## GaSiS (R-3m)
HSE06 with spin-orbit coupling where it matters, over all directions results
average electron effective mass: 0.22 m_0

## InGe3Te (P3m1)
r²SCAN+rVV10 results
G-modulus: 22 GPa
E: 55 GPa

## hexagonal lithium vanadium disulfide (LiVS2) (P6_3/mmc)
r²SCAN+rVV10 results
ρ_calc: 3.45 g/cm3
formation energy with respect to competing phases: 26 meV atom⁻¹
crystal binding energy relative to isolated atoms: 4.53 eV per atom

## monoclinic La2Y5Ac4ScO18 (P2_1/c)
r²SCAN, of the electrons alone, at long wavelengths results
refractive index: 2.057
birefringence δ: 0.040

## NiPtO3 (P21/c)
r2SCAN meta-GGA results
formation energy from the elements: -0.8 eV per atom

## LiAuGa2Te4 (I-4)
AMSET without the carriers' screening of phonons (r²SCAN's bands fitted to HSE06's, with spin-orbit coupling) results
AMSET-predicted Seebeck coefficient α at 600 K for 10¹⁹ cm⁻³ electron doping: -166 μV K⁻¹
Fröhlich scattering rate for electrons in the pristine material at 600 K: 40.7 per ps
fraction of electron scattering due to polar phonons in the pure crystal at 600 K: 92 %
electron conductivity σn at 600 K (10¹⁹ electrons/cm³, AMSET): 241 S/cm

## orthorhombic Sr2AuTe(101) (Cmcm)
r²SCAN+rVV10 results
work function Φ: 2.7 eV

## monoclinic BaTiOF4 (Cc)
r²SCANh results
volume: 15 Å³/atom
observed: BaTiOF4 (Pbcm): volume = 14.02 Å³/atom (diffraction)

## tetragonal PrIr2Si2(104) (P4/nmm)
r2SCAN meta-GGA results
surface energy: 1.7 J/m2

## Er2Cu2In (P4/mbm)
r2SCAN meta-GGA results
formation energy from the elements: -0.5 eV per atom

## hexagonal CrTc2C2(10-13) (P6_3/mmc), no spin
DFT (PBEsol) results
work function Φ: 4.8 eV

## Ag3SbS3 (P21/c)
DD-RSH-CAM with spin-orbit coupling results
theoretical energy by which the lowest direct gap exceeds the band gap with the DD-RSH-CAM functional: 0.03 eV

## Sc2InS4 (C2/m), (101) surface
r2SCAN meta-GGA results
surface energy: 0.4 J/m2

## orthorhombic hexavanadium tridecaoxide (V6O13) (Fmmm)
r2SCAN meta-GGA results
G-modulus: 69 GPa
E: 184 GPa

## SrCo(SO4)2 (R-3)
r²SCAN+U results
remark: the magnetic order is undecided
net magnetization: 0.2 μ_B/atom

## rhombohedral Sc3SiB5 (R32)
r²SCAN+rVV10 results
net magnetization: 0.0 μ_B/atom

## hexagonal LiNbIr6 (P-6m2)
r2SCAN meta-GGA results
ρ_calc: 18.20 g/cm3
crystal binding energy relative to isolated atoms: 6.66 eV per atom
DOS at EF: 0.721 per eV per atom

## monoclinic Cs2RbAsTe3(021) (C2/c)
r²SCAN+rVV10 results
surface energy: 0.3 J/m2

## CaGeO3 wollastonite (P-1)
r²SCANh results
ion-clamped dielectric constant: 2.85
lowest zone-center optical phonon frequency: 64 cm-1
wavenumber of the highest vibrational mode at the Brillouin zone center with TO–LO splitting: 977 cm-1

## cubic NaSc3O3N (Pm-3m)
r2SCAN meta-GGA results
bulk modulus: 184 GPa

## V2SiO4 (Pmma)
r²SCAN+U results
bulk modulus: 163 GPa

## cubic PbTe2 (Pa-3)
r2SCAN meta-GGA results
theoretical VBM–CBM gap: 0.5 eV

## tetragonal La2InO2 (I4/mmm)
r2SCAN meta-GGA results
volume: 24 Å³/atom

## hexagonal Zr5In3B (P6_3/mcm)
phonons alone in PBEsol, at 300 K results
300 K mean free path of conduction electrons: 2.7 nm